Calculated properties

According to r²SCAN, NaZn2GaSe4 (I-42m) has a cell volume per atom of 24.6 Å³/atom.
According to r²SCAN, Nb2ZrC2 (R3m, rhombohedral) has a cell volume per atom of 13.8 Å³/atom.
According to r2SCAN+rVV10, Ba2In3Bi4 (Cmce) has a cell volume per atom of 33.4 Å³/atom.
At the r²SCAN level, LaTaSi3 (P63/mmc) shows a cell volume per atom of 19.4 Å³/atom.
At the r2SCAN+rVV10 level, tetragonal double perovskite GaSr2SbO6 shows a cell volume per atom of 12.1 Å³/atom.
At the r²SCAN level, Mn2CaP2 (P-3m1, trigonal) shows a cell volume per atom of 19.4 Å³/atom.
According to HSE, Ag2Al2Se3S (C2) has a cell volume per atom of 23.9 Å³/atom.
At the r2SCAN+rVV10 level, In2S3 (R-3c) shows a cell volume per atom of 22.1 Å³/atom. Experimentally, it has a volume of 21.83 Å³/atom (diffraction).
At the GGA-PBEsol level, Zn2Zr4O (C2/m, monoclinic) shows a cell volume per atom of 17.1 Å³/atom.
At the r²SCAN level, In3Sc7 (Immm, orthorhombic) shows a cell volume per atom of 23.2 Å³/atom.
At the r²SCAN level, Ni2LaCa3 (C2/m, monoclinic) shows a cell volume per atom of 29.1 Å³/atom.
According to r²SCAN, RuBi12O20 (I23, cubic) has a cell volume per atom of 16.2 Å³/atom.
At the PBE0 level, rock-salt barium oxide shows a cell volume per atom of 21.1 Å³/atom.
At the HSE level, Mo2MgO4 (F-43m, cubic) shows a cell volume per atom of 11.0 Å³/atom.
At the r²SCAN level, cuspidine-type Ga2Gd4O9 shows a cell volume per atom of 14.5 Å³/atom.
At the r²SCAN level, BaMg4Si3 (P4/mmm) shows a cell volume per atom of 22.8 Å³/atom. Experiment gives it a volume of 22.90 Å³/atom (293 K, diffraction).